Ge3Si3N8 (P-6), +1% biaxial strain in the (0001) plane by SevenNet-l3i5 (machine-learned potential) → V/N 11.8 A^3/atom
Pt7PdGeSi7 (Pm), +0.75% uniaxial strain along [001] by r2SCAN → average DOS within approximately ±0.4 eV of the Fermi level 0.260 states/eV per atom, strain energy 0.460 meV/atom, uniaxial tensile stress (negative in compression) 1.363 GPa
GeSi15 (Amm2), +1% biaxial strain in the (010) plane by revTPSS → calculated minimum direct band gap 0.546 eV
Ga2B2N3As (Pmm2), at 6 GPa by rev-vdW-DF2 → electron effective mass m* 0.43 m_e
Si (I-43m), at 1 GPa by GLLB-SC → electron effective mass m* 0.51 m_e [experiment: Si (phase not stated) at ambient pressure: electron mass = 0.19 m_e (light electrons (smaller of two masses))]
Au2BiSbSe4 (Cc) by HSEsol → calculated bandgap energy 1.37 eV
Sn5Ge (Cm), +2.4% biaxial strain in the (010) plane by PBEsol → average DOS within approximately ±0.4 eV of the Fermi level 0.131 states/eV per atom, strain energy 7.774 meV/atom, average in-plane stress (tensile positive) 1.549 GPa
Mg2ZrSiO6 (R3) by PBE → incompressibility 150 GPa
Hf2ZrC3 (Cmcm), -2.4% biaxial strain in the (001) plane by LDA → average DOS within approximately ±0.4 eV of the Fermi level 0.143 states/eV per atom
NaMn2InTe4 (I-42m) by HSE06 → net spin moment 0.00 μ_B/atom
Fe4Ta2O9 (P-3c1), +1.5% biaxial strain in the (0001) plane by revPBE → average DOS within approximately ±0.4 eV of the Fermi level 0.515 states/eV per atom, spin polarization near EF -100 %, highest spin magnetic moment among all atomic sites 3.616 μ_B
FeCo2PtAl8 (P4/mmm), at 4 GPa by RPBE → average DOS within approximately ±0.4 eV of the Fermi level 0.579 states/eV per atom
TiMoN2 (P-6m2) by PET-MAD-S 1.6 (machine-learned potential) → c44 217.3 GPa
GeSiO4 (P321), at 3 GPa by r2SCAN → V/N 15.6 A^3/atom
RbBiO2 (R-3m) by PBEsol → a 3.609 angstrom, c 19.44 angstrom, ρ 7.417 g/cm³, mean nearest-neighbour distance 2.545 angstrom
GaAlAsSb (P3m1) by r2SCAN → V/N 25.8 A^3/atom
Mg3Cd5O8 (Pm) by WC (remark: doubtful: the gap is so narrow that the bands may be inverted) → directionally averaged hole effective mass (harmonic mean) 0.390 m_e
germanium monoselenide (GeSe), two-dimensional structure by PBEsol → calculated bandgap energy 0.86 eV
Sr3Nb2S7 (C2/m) by PBE (remark: doubtful) → average DOS within approximately ±0.4 eV of the Fermi level 0.274 states/eV per atom
SRO (SrRuO3) (Imma) by MACE-MPA-0 (machine-learned potential) → V/N 12.6 A^3/atom [experiment: SrRuO3 (Pnma): volume = 12.08 Å³/atom (diffraction)]
CdZnSeTe (R3m), +1.5% uniaxial strain along [1-100] by r2SCAN → strain energy 1.046 meV/atom, uniaxial tensile stress (negative in compression) 0.856 GPa
Si5Ge3 (P-43m) by GFN1-xTB (tight binding) → lowest optical phonon frequency at Γ (imaginary shown as negative) 80.19 cm^-1
cristobalite-type BPO4 (I-4), -0.5% uniaxial strain along [100] by r2SCAN → c 6.675 angstrom, ρ 2.795 g/cm³, mean nearest-neighbour distance 1.474 angstrom, mean lateral strain ε_lat 0.007 % [experiment: unstrained BPO4 (I-4): density = 2.81 g/cm³; unstrained BPO4 (tetragonal, ordered low-cristobalite superstructure, I-4): a = 4.341, c = 6.637 Å (powder X-ray diffraction)]
Ruddlesden-Popper Sr2HfO4 (I4/mmm) by PBEsol → V/N 15.0 A^3/atom